* tetragonal PbOF (P4̄m2, tetragonal): r2SCAN average volume per atom 15.0 Å^3/atom
* tetragonal Cs₂ZnO₂ (I4/mmm, tetragonal): r²SCAN+rVV10 magnetic moment 0.00 μ_B/atom
* hexagonal PdPtSi₃ (P6₃mc, hexagonal), (101̄1) facet: r2SCAN surface energy per unit area 1.20 J m⁻²
* rhombohedral Li₂Ce₄N₄Se₃ (R3m, rhombohedral): HSE06 calculated band-gap energy 1.99 eV
* trigonal ScGaTeO₆ (P312, trigonal): r2SCAN average volume per atom 11.2 Å^3/atom
* HfSiTe (P4/nmm): r²SCAN+rVV10 magnetic moment 0.00 μ_B/atom
* cubic K₄Ca(CN₂)₃ (Im3̄m, cubic): an estimate of Eu²⁺'s light (r²SCAN+U ΔSCF and a learned potential's force constants, scaled to measurement) Eu²⁺ 5d-4f PL energy (est.) 2.63 eV
* GaN:(Li–O): VASP (PBE+U) energy of the defect level above the VB edge 0.8984 eV, barrier to non-radiative hole capture 0.0778 eV, common logarithm of the hole capture coefficient Ch -5.42 cm³/s, deep-level transient spectroscopy (DLTS) peak temperature 369 K
* O3-NaScO₂: r2SCAN magnetic moment 0.00 μ_B/atom
* hBN with C on B(0,0) B(1,0) B(1,1) B(2,1) N(-1,0) N(0,-1) N(0,0) N(1,1) at (+1, 0)% strain: r²SCAN Berry phase and orbital centroids permanent dipole difference of the optical transition 19.3 D
* simple cubic arsenic, (100) facet: r2SCAN surface energy per unit area 0.24 J m⁻²
* V3GeN (Cmcm): r2SCAN E_f -0.80 eV/atom